With r2SCAN+D3(BJ), we obtain for Al$_4$P$_2$AsSb (space group Amm2) a theoretical direct gap E$_g$,dir of 0.977 eV. Calculations on pyrochlore Lu$_2$Ti$_2$O$_7$ (under uniaxial strain of +1% in the [001] direction, other dimensions fixed) with HSE yield a theoretical direct gap E$_g$,dir of 4.321 eV. Calculations on HfZrGe$_2$O$_8$ (space group Cm) with HSE yield a theoretical direct gap E$_g$,dir of 5.845 eV. With GGA-PBEsol, we obtain for In$_3$AlP$_4$ (space group I-42m) a theoretical direct gap E$_g$,dir of 1.155 eV. Experimentally, In3AlP4 (alloy, P63mc) has a band gap of 2.05 eV (nanostructure, 300 K, cathodoluminescence).